Calculated properties

At the PBEsol level, orthorhombic MgPtH4 (Immm) shows a compression modulus of 42 GPa.

According to HSE06, Mg2Sc4Pd3Zn3 (Imm2) has a density of states within about 0.4 eV of the Fermi energy of 0.461 states/eV per atom.

According to HSE06, orthorhombic AgCNS (Pnnm) has an E_f of 0.20 eV atom⁻¹. Measurements on AgCNS (C2/c) find a formation enthalpy of 88 kJ/mol (298 K).

According to r2SCAN, tetragonal Co3NiGa4Ge4 (I-42m) (remark: not the ground state) has an average volume per atom of 14.3 Å^3/atom.

According to PBEsol+SOC, tetragonal PbMg4SeTe4 (I4/mmm) (under an applied pressure of 4 GPa) has a calculated lowest direct band-gap energy E_dir of 0.494 eV.

At the HSE06 level, orthorhombic HgZn2S2Se (Imm2) shows a calculated electronic band gap of 1.54 eV.

At the rVV10 level, trigonal Ge2S2SeTe (P3m1) shows a lowest Γ-point phonon frequency excluding acoustic modes (imaginary reported as negative) of 18.71 cm-1.

At the r2SCAN level, monoclinic Ba2SrCaO4 (P2/m) shows an average volume per atom of 18.3 Å^3/atom.

At the PBEsol level, monoclinic In2AlPSb2 (Cm) shows an average volume per atom of 29.3 Å^3/atom.

According to MACE-MPA-0 (machine-learned potential), AgBi3O6 (P2/m) has a lowest Γ-point phonon frequency excluding acoustic modes (imaginary reported as negative) of 50.27 cm-1.

According to PBEsol, rhombohedral CsLuO2 (R-3m) has a static dielectric constant of 19.5.

At the MACE-MPA-0 (machine-learned potential) level, tetragonal Ti4Fe (I4/m) (+1.6% (001) biaxial strain, out-of-plane dimension fixed) shows a lowest Γ-point phonon frequency excluding acoustic modes (imaginary reported as negative) of 80.27 cm-1.

According to PET-OMat-S (machine-learned potential), hexagonal Mg3Y3AgSi2 (P-62m) has an average volume per atom of 22.0 Å^3/atom.

At the PBEsol level, orthorhombic Al3NPAs (Imm2) (+1% axial strain in the [010] direction) shows a lowest Γ-point phonon frequency excluding acoustic modes (imaginary reported as negative) of 96.89 cm-1, a mean phonon thermal conductivity κph at a temperature of 300 K of 19.10 W m⁻¹ K⁻¹ and a direction-averaged lattice contribution to the thermal conductivity at 300 K with every element isotopically pure of 19.10 W m⁻¹ K⁻¹.

According to r2SCAN, orthorhombic Zr4ZnAg3In4 (Imm2) has a density of states within about 0.4 eV of the Fermi energy of 0.608 states/eV per atom, a highest phonon frequency at q = 0 for the cell used in the calculation of 204.2 cm-1 and an energy relative to the composition-weighted average of ZrAgIn and ZrZnIn in their P63/mmc forms of 4.103 meV/atom.

At the LDA level, Sc3AlN4 (Amm2) shows a highest phonon frequency at q = 0 for the cell used in the calculation of 728.3 cm-1.